First-principles data

compound	space group	system	method	volume [Å³ per atom]	experimental value
nickel(II) oxide	I4/mmm, No. 139	ferromagnetic alignment	rev-vdW-DF2	9	NiO (Fm-3m): volume 9.08 Å³/atom (diffraction)
Sn4Ge2S3Te3	P2/m	at 6 GPa	r²SCAN	25	-
Ge6H16O4P2	P-1, No. 2	-	rVV10	13	-
Al4BP5	I-4m2, No. 119	-	GFN1-xTB (tight binding)	20	-
CaCd2O3	Cmmm, No. 65	-	MACE-MPA-0 (machine-learned potential)	15	-
Hf3Ta3Si4	Amm2, No. 38	+1% [100] uniaxial strain	r²SCAN	17	-
ReNi7	P-6m2, No. 187	-	PET-OMat-S (machine-learned potential)	11	-
PbSn4S2Te3	I4/mmm, No. 139	-	PBEsol	29	-
elpasolite Cs2NaInF6	-	-	MACE-MPA-0 (machine-learned potential)	19	volume 17.65 Å³/atom (diffraction)
Ta2Nb2SiC2	R3m	+2.4% biaxial strain in the (0001) plane	PBEsol	14	-
Ge6SnSi3C6	Pm	-	HSE06	14	-
Sc4IrCoNi2	R-3m, No. 166	-	MACE-MPA-0 (machine-learned potential)	16	-
LiRhSe2	P-3m1, No. 164	external pressure of 4 GPa	SCAN+rVV10	17	-
Ge3S2Te4	P3m1, No. 156	-	rev-vdW-DF2	25	-
La6HfSc2	C2/m, No. 12	ordered C2/m structure with 33% unlike-atom pairs	SevenNet-0 (machine-learned potential)	32	-
Ba2UCuO6	Fm-3m, No. 225	-	PET-OMat-S (machine-learned potential)	15	-
RhCu2Al3	P-3m1	-	PET-OMat-S (machine-learned potential)	13	-
BaAu2Bi2	P21/m, No. 11	-	PET-OMat-S (machine-learned potential)	30	-
Ca4CuO5	I4/m	-	r²SCAN	13	-
MnFe4Co2Pd	P42/mmc, No. 131	-	r²SCAN	12	-
Cu2Ga4S6IBr	P1, No. 1	external pressure of 1.5 GPa	CHGNet 0.3.0 (machine-learned potential)	22	-
orthorhombic tantalum(V) nitride	-	+3% [100] uniaxial strain	PBEsol	13	unstrained Ta3N5 (Cmcm): volume 12.82 Å³/atom (diffraction)
Ba6Bi3N2	I4/mmm, No. 139	+2% [110] uniaxial strain	PBEsol	36	-
FeSn4	P4/mcc, No. 124	+0.5% equibiaxial strain in (001)	MACE-MPA-0 (machine-learned potential)	24	-
Ba3CaTa4Ir4	I4mm	-	PBEsol	26	-
In5AlP5As	P3m1, No. 156	-	PBEsol	25	-
As2Se3	C2/m	at 4.5 GPa	HSE06+D3	21	As2Se3 (C2/m) at ambient pressure: volume 23.13 Å³/atom (diffraction)
C15H10O2	P-1, No. 2	external pressure of 1.5 GPa	PET-OMAD-S+D3(BJ) (machine-learned potential)	8	C15H10O2 (P-1) at ambient pressure: volume 9.78 Å³/atom (296 K, diffraction)
carbon disulfide	Pbcn, No. 60	external pressure of 1.5 GPa	optB88-vdW	23	-
K2TaNbO6	P4/mmm, No. 123	-	PBEsol	13	-
TiSnS2Se2	C2/m	-	r2SCAN+rVV10	23	-
K2Au2ZrTe4	C222, No. 21	-	r²SCAN	33	-